Computed values

PbGe₅C₆ (#156) by GFN1-xTB (tight binding) => mean atomic volume 13.1 Å3/atom
ZrCrSb₂ (#164) by SevenNet-l3i5 (machine-learned potential) (remark: not the ground state) => mean atomic volume 22.7 Å3/atom
InGeSbTe₄ (#119) by PBEsol => mean atomic volume 30.1 Å3/atom
CuHFCl (#160), +2% (0001) biaxial strain by PET-MAD-S 1.6+D3(BJ) (machine-learned potential) => mean atomic volume 17.5 Å3/atom
R8 Ge (#148) by PBE => mean atomic volume 21.6 Å3/atom; vs measured: Ge (Fd-3m): volume = 22.63 Å³/atom (298 K, diffraction)
CaF2-type CoSi₂ by revPBE => mean atomic volume 13.1 Å3/atom; vs measured: volume = 12.87 Å³/atom (diffraction)
HfZrGe₂O₈ (#119) by PBEsol => mean atomic volume 11.6 Å3/atom
Y2ZnP2Br2 (R3m) by r²SCAN => mean atomic volume 27.6 Å3/atom
pyrite-type PdAs₂ by PBEsol => mean atomic volume 17.9 Å3/atom; vs measured: volume = 17.87 Å³/atom (diffraction)
brannerite-type MnV₂O₆ (#12), -1% (010) biaxial strain by PBEsol => mean atomic volume 10.7 Å3/atom; vs measured: unstrained MnV2O6 (C2/m): volume = 11.39 Å³/atom (diffraction)
Pb3S2Se (P-3m1), -0.8% biaxial strain in the (0001) plane by PET-MAD-S 1.6 (machine-learned potential) => mean atomic volume 27.5 Å3/atom
MoGeSi (#65), ε_[001] = -1.2%, uniaxial by PET-MAD-S 1.6 (machine-learned potential) => mean atomic volume 14.0 Å3/atom
ordered Hf₀.₇₅Zr₀.₂₅O₂ (#25), ε_[001] = +0.5%, uniaxial by LDA => mean atomic volume 10.6 Å3/atom
SnSi2O6 (C2), +1% uniaxial strain along [100] by PET-OMAD-S (machine-learned potential) => mean atomic volume 14.2 Å3/atom
nickeline (NiAs) (#194), -2.4% (0001) biaxial strain by PBE => mean atomic volume 14.2 Å3/atom; vs measured: unstrained NiAs (P63/mmc): volume = 14.07 Å³/atom (diffraction)
Si₃C (#160), 10 GPa by r²SCAN => mean atomic volume 13.4 Å3/atom
InGa₃Al₂As₆ (#156), -0.5% (112̄0) biaxial strain by r²SCAN => mean atomic volume 23.5 Å3/atom
Na₂Hf₃Cl₈ (#160) by PBEsol => mean atomic volume 22.4 Å3/atom
HfTi₄C₂N₃ (#44), +2% (001) biaxial strain by GFN1-xTB (tight binding) => mean atomic volume 10.0 Å3/atom
HfWO₅ (#6) by PBEsol => mean atomic volume 13.6 Å3/atom
Co₂PtCu₄ (#160), -2.4% (0001) biaxial strain by PBEsol => mean atomic volume 11.5 Å3/atom
rocksalt PbTe, ε_[001] = +2.4%, uniaxial by r²SCAN => mean atomic volume 35.5 Å3/atom; vs measured: unstrained PbTe (Fm-3m): volume = 29.18 Å³/atom (diffraction)
Mg₂GeSiN₄ (#7), ε_[010] = -1.5%, uniaxial by PBE => mean atomic volume 11.3 Å3/atom
ordered Ga₀.₅Al₀.₅N (#156), +1% (112̄0) biaxial strain by PBEsol => mean atomic volume 11.1 Å3/atom
YFeO₃ (#194), +1.5% (0001) biaxial strain by PBEsol (remark: not the ground state) => mean atomic volume 12.3 Å3/atom; vs measured: unstrained YFeO3 (Pnma): volume = 11.19 Å³/atom (diffraction)
BaSrTi₂O₆ (#38) by PBE => mean atomic volume 12.9 Å3/atom
ordered GaAs₀.₆Sb₀.₄ (#160) by r²SCAN => mean atomic volume 25.2 Å3/atom
Cu₄NH (#215) by PET-OMat-S (machine-learned potential) => mean atomic volume 10.9 Å3/atom
TaW₂N₃ (#155) by r²SCAN => mean atomic volume 10.4 Å3/atom
rocksalt CaS (#225) by PBEsol => mean atomic volume 22.3 Å3/atom; vs measured: volume = 23.03 Å³/atom (diffraction)
In₃PAs₂ (#156) by PET-OMat-S (machine-learned potential) => mean atomic volume 28.6 Å3/atom
AlB₂Sb₃ (#164) by r2SCAN+D3(BJ) => mean atomic volume 20.9 Å3/atom